Computed values

In2PSb (P-4m2) / DFT (PBEsol) (remark: without LO-TO splitting) / highest optical phonon frequency at Γ 278 cm^-1
InAl2NAs2 (#119), ε_biax = +2% in the (001) plane / DFT (r2SCAN) / theoretical min. direct gap 0.294 eV
columbium carbide (#187), keeping the NbN lattice / DFT (r2SCAN) / ab-plane ρ × λ 6.634 10⁻¹⁶ Ω m² / ρ × λ parallel to the c axis 7.633 10⁻¹⁶ Ω m²
Nb2MoCN2 (#156) / DFT (PBEsol) / ΔH_f -0.90 eV per atom
hcp yttrium (#194) / AM05 / mean atomic volume 31.6 Å^3/atom [measured: volume = 33.18 Å³/atom (diffraction)]
tetragonal diplatinum silicide, P = 7.5 GPa / DFT (r2SCAN) / mean density of states in a window of roughly ±0.2 eV centred on E_F 0.238 states/eV per atom / ⟨v_F⟩ 10.93 10⁵ m/s
disodium telluride (#225) / AM05 / effective mass of electrons 0.22 m0
hcp elemental cadmium / DFT (r2SCAN) (remark: doubtful) / ⟨v_F⟩ 12.37 10⁵ m/s
Nb2CSn (#194), keeping the Nb2CAs lattice / DFT (PBEsol) / electron-phonon resistivity at 300 K 15.1 μΩ·cm [measured: unstrained Nb2CSn (211 MAX phase, P63/mmc): resistivity = 57.7 μΩ cm (300 K)]
HfSiC2 (#156), -2.4% uniaxial deformation along [1-100] / DFT (PBEsol) / polycrystalline shear modulus in the Voigt-Reuss-Hill approximation 57.52 GPa / VRH Young's modulus 155.7 GPa / strain energy per atom 5.156 meV per atom / σ_uniaxial (tensile > 0) -5.075 GPa / Hill-averaged Poisson ratio 0.353
rock-salt BaTe (Fm-3m), -1.5% uniaxial strain along [110] / WC / theoretical band gap E_g 1.40 eV
GaSbBP3 (#156) / PET-OMAD-S (machine-learned potential) / mean atomic volume 19.2 Å^3/atom
CaCAs2 (#166) / DFT (PBEsol) / mean atomic volume 29.3 Å^3/atom
purple plague (gold dialuminide) (#225), P = 2.5 GPa / DFT (r2SCAN) / e-ph coupling constant 0.341 / electron MFP at 300 K 18.98 nm
RbYS2 (R-3m) / DFT (PBEsol) / bulk modulus 47 GPa
Hf2CSn MAX phase / DFT (PBE) / mean density of states in a window of roughly ±0.2 eV centred on E_F 0.371 states/eV per atom